Calculated properties

* L10 NiFe(101), 6.1 Å thick: PBEsol work function 5.00 eV
* Sb2Te3, Si substituting for Sb in a sheet, 5.56% Si: HSE06 ionization potential 5.19 eV
* Si₂GeC in P4̄m2: PBE (remark: doubtful: the cell and its end members may not have kept one structure) energy of mixing from SiGe and SiC in the F-43m structure 428.4 meV/atom
* Ag(111), 11.7 Å thick: PET-OMAD-S (machine-learned potential) surface energy 0.98 J/m² [experimental value: Ag (Fm-3m): mean surface energy 1.14 J/m²]
* ordered Hf₀.₂₅Zr₀.₅Ti₀.₂₅N in P2/m, N-site S (next to 2 Hf, 1 Ti and 3 Zr), 6.25% S-doped: r2SCAN lattice constant a 5.539 Å, lattice constant b 3.218 Å, lattice constant c 5.568 Å, mean distance from the doped site to its 6 nearest neighbours 2.438 Å, change in volume per atom 3.253 %
* TaVN₂ in P3, neutral vacant vanadium site (site 3 of 3), vs. pure elements, 36 atoms/cell: TPSS (remark: doubtful: it includes the strain energy of another functional's geometry) formation energy 4.15 eV
* LiLaSb₂ in P4/nmm, La-site Ba, sublattice concentration 1/8: RPBE density of states within about 0.4 eV of the Fermi level 0.294 states/eV per atom
* anatase-type ZrO₂(001) in I4₁/amd, 10.8 Å thick: HSE06@PBE ionization potential 7.15 eV
* SbAsO4 in P21/m, sheet, 1 layer: r²SCAN+D3(BJ) electron affinity 2.70 eV
* zinc-blende SiGe in F-43m, (110) surface, 7.9 Å film, hydrogen-capped: HSE06 calculated band gap 1.92 eV [experimental value: Si0.5Ge0.5 (alloy, amorphous): optical gap 1.43 eV (film, hydrogenated a-Si,Ge:H, about 50 at.% Ge, magnetron sputtered, Tauc plot)]
* wurtzite BN(112̄0), 8.9 Å thick: PBEsol electron affinity 2.92 eV [experimental value: BN (cubic, F-43m): electron affinity -0.3 eV]
* monoclinic GaAlO₃(100), 17.3 Å thick: HSE06@PBE ionization potential 8.10 eV
* ordered Ge₀.₁₂₅Si₀.₈₇₅ in P4̄m2, with -3% equibiaxial strain applied parallel to (001): PBEsol calculated gap between filled and empty levels 0.149 eV, calculated widest gap near the Fermi level 0.250 eV
* CrAu₃(111) in Pm3̄m, 7.0 Å thick: PBEsol mean distance to the nearest neighbour 2.830 Å, distance between the film's outermost nuclei 4.710 Å, shortest distance between two atoms 2.825 Å
* WMoSe4 in P-6m2, P substituting for Se (next to 3 W), 1 in 16: rev-vdW-DF2 calculated widest gap near the Fermi level 0.534 eV, calculated gap between filled and empty levels 0.000 eV [experimental value: Mo0.5W0.5Se2 (monolayer, P63/mmc): optical gap 1.57 eV (monolayer, 300 K, photoluminescence)]
* half-Heusler ScPdSb(110), 8.9 Å thick: PET-OMAD-S (machine-learned potential) surface energy 1.31 J/m²
* TiNbSiGe(010) in Cm, 9.1 Å thick: PBE work function 4.18 eV
* 1T-SnSe₂, free-standing 2D crystal, 2-layer: r2SCAN electron affinity 5.32 eV [experimental value: SnSe2 (P-3m1): electron affinity 5.18 eV (n-type)]
* In5GaSbAs5 in Cm: r2SCAN volume 28.5 Å³ per atom
* HfSnSe₄ in C2/m, free-standing 2D crystal, 1L: GLLB-SC calculated smallest direct gap 1.761 eV
* CsCl-type LiHg in Pm-3m, Pb substituting for Hg, 1 in 16: PBEsol substitution energy 0.29 eV
* Zn2STe in P3m1, (11-20) surface, 8.1 Å film: rSCAN electron affinity 3.30 eV
* orthorhombic NiSi in Pnma, Si-site Sn, sublattice concentration 1/16: r²SCAN+rVV10 substitution energy 1.30 eV
* W2CrN3 in P1: HSE06 calculated band gap 0.00 eV